Computed values

We ran OFR2 on B2 CoSi (+4.5% shear strain between [001] and [110]) and found that its net magnetic moment is 0.35 μB per atom.

We ran hybrid DFT (HSE06) on Na3CrH6 [R-3] and found that its net magnetic moment is 0.30 μB per atom.

When full-Heusler Co2FeGe is calculated with r2SCAN+SOC, the net magnetic moment is 1.50 μB per atom. In the lab, Co2FeGe (Fm-3m) shows a saturation moment per atom of 1.385 μB (full-Heusler).

We ran DFT (LDA) on Mn3Pt2 [P4/mmm] (on the lattice of Mn3Ni2) and found that its net magnetic moment is 0.93 μB per atom.

When Na4Ni5Pd [Cm] is calculated with HISS, the net magnetic moment is 0.51 μB per atom.

When LaY5Mo2O12 [P1] is calculated with HISS, the net magnetic moment is 0.30 μB per atom.

We ran mBJ on MgVO2 [C2/m] and found that its net magnetic moment is 0.00 μB per atom.

When SnCoAg2S4 [I-42m, #121] (+1.6% biaxial strain in the (100) plane) is calculated with PBEsol+U, the net magnetic moment is 0.00 μB per atom.

When GdVO4 [I41/amd] is calculated with PBEsol+SOC, the net magnetic moment is 1.16 μB per atom.

When CrC [Fm-3m, #225] (-0.8% biaxial strain in the (110) plane) is calculated with hybrid DFT (HSE06), the net magnetic moment is 0.99 μB per atom.

When FeCo2Sb [I4/mmm] is calculated with HSE12s (remark: doubtful: the cell isn't fully relaxed), the net magnetic moment is 1.75 μB per atom.

When NiFe5 [P4/mmm, #123] is calculated with r2SCAN-L (remark: not the ground state), the net magnetic moment is 2.28 μB per atom.

We ran DFT (PBEsol) on AlCoIrZr [F-43m, #216] (+2.4% biaxial strain in the (001) plane) and found that its net magnetic moment is 0.25 μB per atom.

When AlPd2V [Fm-3m, #225] (on the lattice of VNi2Al) is calculated with hybrid DFT (HSE06), the net magnetic moment is 0.59 μB per atom.

When Be3Fe [P4/mmm, #123] (+0.8% uniaxial strain along [110]) is calculated with hybrid DFT (HSE06) (remark: not the ground state; doubtful: it relaxed to a cell whose proportions differ from the given one's by over 8%), the net magnetic moment is 0.00 μB per atom.

When NiCu3 [I4/mmm, #139] (on the lattice of Cu3Al) is calculated with DFT (PBEsol), the net magnetic moment is 0.00 μB per atom.

When CuCrTe4 [P2/m, #10] (+3% biaxial strain in the (100) plane) is calculated with DFT (r2SCAN), the net magnetic moment is 0.50 μB per atom.

We ran SCAN+rVV10 on NiRh2 [Immm] (on the lattice of IrRh2) and found that its net magnetic moment is 0.65 μB per atom.

We ran DFT (r2SCAN) on Ni5Au [Cmmm, #65] and found that its net magnetic moment is 0.61 μB per atom.

We ran DFT (r2SCAN) on Ni2FeMgC [P4/mmm, #123] (-0.5% uniaxial strain along [100]) and found that its net magnetic moment is 0.39 μB per atom.

We ran HSEsol on CoTa [Pm-3m, #221] (on the lattice of VCo) and found that its net magnetic moment is 0.91 μB per atom.

We ran DFT (LDA) on Mn4TiNb [F-43m, #216] (on the lattice of HfTiMn4) and found that its net magnetic moment is 0.00 μB per atom.

When Ti3VW2Rh3Ga3 [Imm2] is calculated with DFT (r2SCAN) (remark: not the ground state), the net magnetic moment is 0.54 μB per atom.

We ran r2SCAN+D3(BJ)-ATM on VTi2Se6 [R-3] (on the lattice of SnTi2Se6) and found that its net magnetic moment is 0.14 μB per atom.